Within DFT-HSE06, Li2B2S5 (Cmcm, No. 63) is found to have a calculated VBM–CBM gap of 3.47 eV.
Within DFT-r2SCAN, CsCl-type TiZn is found to have a theoretical density of 6.18 g/cm³, an energy above the convex hull of competing phases of 33 meV/atom, a cohesive energy of 3.31 eV per atom and a DOS(EF) of 0.23 per eV per atom.
Within rev-vdW-DF2, PdPtI8 (Cmmm, No. 65) is found to have a cell volume per atom of 33.5 Å³/atom.
Within DFT-PBEsol, Zr2Ag (I4/mmm, No. 139) is found to have a ΔHf of -0.12 eV per atom.
Within DFT-r2SCAN, Na2Ba2O (Ibam, No. 72) is found to have a theoretical density of 2.52 g/cm³, an energy above the convex hull of competing phases of 3 meV/atom, a cohesive energy of 2.95 eV per atom and a DOS(EF) of 0.59 per eV per atom.
W2ReOs4BeB2 (P2/m, No. 10) was studied in DFT-r2SCAN, where its magnetization M equals 0.00 μB per atom.
Within DFT-HSE06, Li5BiSe4 (Immm, No. 71) is found to have a calculated VBM–CBM gap of 1.99 eV.
Bi5CuS8 (C2/m, No. 12) was studied in r2SCAN+rVV10, where its calculated VBM–CBM gap equals 0.09 eV.
Within DFT-r2SCAN, Bi4Si9O24 (P-6, No. 174) is found to have a theoretical density of 4.80 g/cm³, an energy above the convex hull of competing phases of 19 meV/atom and a cohesive energy of 5.79 eV per atom.
SrGa2Te4 (I422, No. 97) (element: Sr) was studied in r2SCAN, harmonic, where its lowest ω_opt(Γ) (r2SCAN, negative if imaginary) equals 42 cm-1, its highest Γ-point phonon frequency without LO-TO splitting (r2SCAN) equals 234 cm-1, its minimum r2SCAN phonon frequency at cell-doubling zone-boundary points (negative if imaginary) equals 33 cm-1, its maximum phonon frequency (r2SCAN) equals 237 cm-1, its r²SCAN mean phonon frequency equals 113 cm-1 and its band-edge frequency ratio f_upper/f_lower of the first phononic bandgap calculated with r2SCAN (1 if no gap exists) equals 1.19.
Experimentally, BaTe (Fm-3m) has a density of 5.13 g/cm³ (298 K) and a cohesive energy of 707 kJ/mol (heats of formation). B2 BaTe was studied in r2SCAN+rVV10, where its theoretical density equals 5.89 g/cm³, its energy above the convex hull of competing phases equals 140 meV/atom and its cohesive energy equals 4.34 eV per atom.
Within DFT-HSE06, ClO2 (P-1, No. 2) is found to have a calculated VBM–CBM gap of 0.76 eV.
YAlGeO5 (Pbam, No. 55) was studied in DFT-r2SCAN, where its theoretical density equals 5.27 g/cm³, its energy above the convex hull of competing phases equals -19 meV/atom and its cohesive energy equals 6.24 eV per atom.
Y2ONF (P-3m1) was studied in DFT-HSE06, where its calculated minimum direct band gap equals 5.10 eV.
Within the learned potential PET-MAD, at its own relaxed structure and not DFT's, BaPdSbF (P4/nmm) is found to have a MLIP-relaxed volume of 23.20 Å³/atom, an E_f (MLIP energies, MLIP-relaxed geometries) of -2.092 eV per atom and a machine-learned force field energy above the hull of competing phases at MLFF-optimised geometries of 39 meV/atom.
Within DFT-r2SCAN, LiBe3AlS5 (C2221) is found to have a theoretical density of 2.27 g/cm³ and a cohesive energy of 4.41 eV per atom.
Within derived from HSE06 and from r2SCAN's bands with HSE06's correction to the gap (with spin-orbit coupling), Li2ThN2 (P-3m1, No. 164) (temperature: 300, carriers: holes, doping: 19) is found to have a calculated Eg^SOC of 3.19 eV.
Within derived from HSE06 and from r2SCAN's bands fitted to HSE06's (with spin-orbit coupling), ZnBe4Se5 (I-4m2, No. 119) (temperature: 300, bands: hse06, carriers: holes, doping: 19) is found to have a calculated Eg^SOC of 3.27 eV.
In experiments on InSeCl (CdCl2 type, R-3m), the density is 4.52 g/cm³ (experimental density, not X-ray). Within r2SCAN+rVV10, InSeCl (P21/m, No. 11) is found to have a theoretical density of 4.72 g/cm³ and a cohesive energy of 3.23 eV per atom.
Within DFT-r2SCAN, Au4Hg2Tl (R-3m, No. 166) is found to have a magnetization M of 0.00 μB per atom.
rutile SnO2 was studied in r2SCAN+rVV10, where its lowest optical phonon frequency equals 111 cm-1, its highest zone-centre phonon wavenumber with the longitudinal-optical (LO) correction equals 772 cm-1 and its total width Δω of the hyperbolic spectral ranges equals 306 cm-1.
ordered Cs1.5Na1.5Bi (R-3m, No. 166) was studied in r2SCAN+rVV10, where its ΔHf equals -0.48 eV per atom.
Within DFT-r2SCAN, PrNi5 (P6/mmm, No. 191) (remark: 4f moments left out) is found to have a site magnetic moment (max.) of 0.50 Bohr magnetons, a saturation magnetisation μ_0M_s of 0.26 T, a magnitude of the spin polarisation P at the Fermi energy of 52 % and a lowest energy among non-FM spin configurations, referenced to FM of 27 meV per magnetic atom.
Within DFT-r2SCAN, Rb2Mg(CO3)2 (R-3m) is found to have a calculated minimum direct band gap of 5.03 eV.
In experiments on LuCu2In (Fm-3m), the volume is 17.24 Å³/atom (diffraction). L21 LuCu2In (compare: mixture) was studied in DFT (LDA), where its LDA equilibrium volume equals 16.09 Å³/atom and its formation energy in the local density approximation equals -0.342 eV per atom.
Within DFT-r2SCAN, BeAl7 (Fm-3m, No. 225) is found to have a cell volume per atom of 15.1 Å³/atom.
ZrTe3Cl6 (P2) was studied in HSE06+D3, where its ΔHf equals -1.15 eV per atom.
Within DFT-PBEsol, DyGeBO5 (P31, No. 144) is found to have a cell volume per atom of 11.0 Å³/atom.
Within r2SCAN+U, LiGa2CrF6 (Fm-3m) (remark: the magnetic order is undecided) is found to have a site magnetic moment (max.) of 2.41 Bohr magnetons, a saturation magnetisation μ_0M_s of 0.00 T and a lowest energy among non-FM spin configurations, referenced to FM of 0.0 meV per magnetic atom.
Within perturbation theory for the dielectric response (r2SCAN), AgAl2AsSe2 (I-4m2, No. 119) is found to have a high-frequency dielectric constant ε∞ used in the polaron model of 6.71.
Within DD-r2SCANH with spin-orbit coupling, NaZrMnH6 (F-43m, No. 216) is found to have a calculated VBM–CBM gap of 2.65 eV.
Within DFT-r2SCAN, ordered Mg0.125Hg0.25Cd0.375Zn0.25 (Amm2, No. 38) is found to have a magnetization M of 0.00 μB per atom.